Simulation summary

At the PBEsol level, As4BaLaPd4 (C2/m) shows a formation energy of -0.86 eV per atom.

At the PBEsol level, AuSbAsCl (R3m) shows a density of 7.574 g/cm³, a mean distance to the nearest neighbour of 2.729 Å, a lattice constant a of 3.803 Å, a lattice constant c of 22.53 Å and a mean distance from the Cl site to its 13 nearest neighbours of 3.489 Å.

At the B3PW91 level, ordered Hg0.5Cd0.5S (P63mc) ([0001]–[11-20] shear strain: +0.75%) shows a computed band gap of 1.34 eV.

At the r2SCAN level, Ag3Cu3Sn2 (Pmm2) (under biaxial strain of +2% in the (001) plane) shows a longest distance from Sn to its first shell of neighbours of 3.083 Å and a strain normal to the (001) plane of -2.298 %.

At the PBE level, Tl3I2Br (P-6m2) shows a lowest optical phonon at the zone centre (negative if imaginary) of 19.62 cm⁻¹ and a mean electronic relative permittivity of 5.084.

As measured, unstrained GaN (P63mc) has a volume of 11.52 Å³/atom (diffraction). According to optB88-vdW, gallium nitride (GaN) (+2.4% [1-100] uniaxial strain) has a volume of 12.0 Å³ per atom.

According to GLLB-SC, Se6Sn5Zn (R3) has a hole mass (harmonic mean over directions) of 0.301 m_e.

At the SevenNet-0 (machine-learned potential) level, MgSn2O4 (R3m) shows a volume of 14.4 Å³ per atom.

At the PET-MAD-S 1.6 (machine-learned potential) level, Cd3Se2Te4Zn3 (P3m1) shows a bulk modulus of 44 GPa.

According to PBE, LaZn (Pm-3m) (at the lattice parameters of YZn) has a density of states within about 0.2 eV of the Fermi level of 0.923 states/eV per atom and a mean Fermi velocity of 4.951 10⁵ m/s.

According to LDA, ZrCrN2 (R-3m) has a volume of 9.8 Å³ per atom.

According to PBEsol, CuMg2O3 (P-3m1) has a density of 4.747 g/cm³, a mean distance to the nearest neighbour of 2.096 Å, a lattice constant a of 2.987 Å, a lattice constant c of 7.251 Å and a mean distance from the Cu site to its 6 nearest neighbours of 2.121 Å.

According to PBE, GaLi2Ni3 (R-3m) (remark: doubtful: it includes the strain energy of another functional's geometry) has a formation energy of -0.17 eV per atom.

According to LDA, ordered AlAs0.5Sb0.5 (P3m1) has an elastic constant C13 of 30.42 GPa, an elastic constant C33 of 135.1 GPa, an elastic constant C44 of 28.58 GPa, a Poisson's ratio (Hill average) of 0.264, a Vickers hardness (empirical estimate) of 5.356 GPa and a longitudinal speed of sound in a polycrystal of 5.182 km/s.

At the PBE level, Cd2S3Zn (Imm2) (under 1.5 GPa) shows a volume of 23.4 Å³ per atom.

According to r2SCAN, GdLuO3 (P3m1) has a largest spin moment on one atom of 6.746 μB.

According to PBEsol, AuAg9In2 (P4/mmm) (+2.4% biaxial strain in the (100) plane) has a density of states within about 0.4 eV of the Fermi level of 0.266 states/eV per atom and a mean in-plane stress, positive in tension of 1.816 GPa.

According to PBE, a two-dimensional crystal of SeSnTe has a mean distance to the nearest neighbour of 2.839 Å, a height between the outermost atoms of 3.409 Å, a lattice constant a of 3.989 Å and a mean distance from the Sn site to its 6 nearest neighbours of 2.867 Å.

At the PET-OMat-S (machine-learned potential) level, Al6Cu2Rh (C2/m) (under 10 GPa) shows a volume of 15.2 Å³ per atom.

When Co (Fm-3m) is measured, the saturation moment per atom is 1.7 μB (fcc, approximate value). At the RPBE level, fcc cobalt shows a net magnetic moment of 1.64 μB per atom.

According to SCAN, ordered Sn0.5Si0.5O2 (Ima2) (remark: doubtful: it includes the strain energy of another functional's geometry) has a formation energy of -2.18 eV per atom.

According to HSE06, a two-dimensional crystal of cadmium iodide (CdI2) (ε_biax = +0.75% in plane) has a computed smallest direct gap of 3.749 eV.

At the PBE level, AlO8Sn2V (I-4) shows a density of 5.760 g/cm³, a mean distance to the nearest neighbour of 1.845 Å, a lattice constant a of 4.887 Å, a lattice constant c of 10.70 Å and a mean distance from the Sn site to its 8 nearest neighbours of 2.225 Å.

According to PBEsol, LaOs3Si2 (P6/mmm) has a lattice constant a of 5.540 Å, a lattice constant c of 3.752 Å, a density of 12.75 g/cm³, a mean distance to the nearest neighbour of 2.587 Å, a shortest distance from La to its first shell of neighbours of 3.198 Å and a longest distance from La to its first shell of neighbours of 3.752 Å.